crystal	symmetry	system	theory	remark	result	experiment
PtSeS	Pnma	-	r2SCAN+rVV10	-	ρ_calc 8.03 g/cm^3; ΔE vs. competing phases 16 meV atom⁻¹; E_coh 4.39 eV atom⁻¹	-
ordered Rb0.5Na0.5VO3	P-1	-	DFT (r2SCAN)	-	formation energy per atom -2.50 eV atom⁻¹	-
NaRhO2	Fd-3m	-	hybrid DFT (HSE06)	-	calculated direct band gap 3.33 eV	NaRhO2 (R-3m): band gap 1.8 eV (298 K, UV-vis diffuse reflectance)
MgZrAu2Sn2	I-42d	-	DFT-PBE	-	formation energy per atom -0.49 eV atom⁻¹	-
RbInGa2	C2	-	DFT (r2SCAN)	-	formation energy per atom -0.23 eV atom⁻¹	-
beta-MnO2	P42/mnm	-	r2SCAN+U+rVV10	-	cell volume per atom 9.2 Å^3/atom	volume 9.24 Å³/atom (diffraction)
KSi2BO6	P1	-	DFT (r2SCAN)	-	cell volume per atom 12.3 Å^3/atom	KSi2BO6 (P212121): volume 12.23 Å³/atom (diffraction)
Cr2O2(TeO3)	Ama2	-	r2SCAN+U	-	cell volume per atom 12.5 Å^3/atom	-
Cs2RbCrO4	P21	-	DFT (r2SCAN)	the magnetic order is undecided	maximum on-site magnetic moment 0.75 Bohr magnetons; magnetization 0.07 T; E(lowest non-FM order) − E(FM) 0.0 meV per magnetic atom	-
CsCrF3	P3121	-	DFT (r2SCAN)	-	ρ_calc 4.86 g/cm^3; ΔE vs. competing phases 83 meV atom⁻¹; E_coh 4.22 eV atom⁻¹	-
SrAg4In	P-62m	spin polarization neglected	DFT (r2SCAN)	-	formation energy per atom -0.21 eV atom⁻¹	-
BaB2O4	R3c	-	DD-r2SCANH with spin-orbit coupling	-	DD-r2SCANH minimum direct gap minus fundamental gap 0.07 eV	-
Rb2FeO3	Cmcm	transition: Néel	r2SCAN+U fit to orders	-	T_N^MF (total-energy mapping) 411 K; Weiss constant from a fit to ordered spin states -415 K; magnon band width W_mag (fit to spin configurations) 53 meV; magnon speed from a fit to the energies of magnetic configurations 21.5 km s⁻¹	-
MnVMoO6	Pc	-	DFT (r2SCAN)	-	ρ_calc 5.29 g/cm^3; ΔE vs. competing phases 42 meV atom⁻¹; E_coh 5.67 eV atom⁻¹; D(EF) 0.04 per eV per atom	-
Rb2NaGaAs2	Pccm	-	hybrid DFT (HSE06)	-	calculated band-gap energy 1.40 eV	-
CaAl2ThO6	R32	-	DFT (r2SCAN)	-	magnetization M 0.00 μB per atom	-
PbCoF6	R-3	-	r2SCAN+U	-	magnetization M 0.00 μB per atom	-
CoGeAs	Pmn21	-	DFT (r2SCAN)	-	ρ_calc 7.60 g/cm^3; ΔE vs. competing phases 70 meV atom⁻¹; E_coh 3.93 eV atom⁻¹; D(EF) 0.30 per eV per atom	-
TaWN	P4/nmm	-	DFT (r2SCAN)	-	ρ_calc 16.88 g/cm^3; ΔE vs. competing phases 78 meV atom⁻¹; E_coh 7.73 eV atom⁻¹; D(EF) 0.22 per eV per atom	-
Lu2MnFeO6	P21/c	-	r2SCAN+U	-	formation energy per atom -2.92 eV atom⁻¹	-
LiLaTe2	Pnma	-	DFT-PBE	-	calculated direct band gap 1.72 eV	-
CaZn2P2	P-3m1	-	DFT (r2SCAN)	-	ρ_calc 4.07 g/cm^3	-
FeOsCl8	C2/c	-	r2SCAN+U+rVV10	-	cell volume per atom 23.8 Å^3/atom	-
FeF3	P6322	-	PBE0	-	Eg^PBE0 6.06 eV	-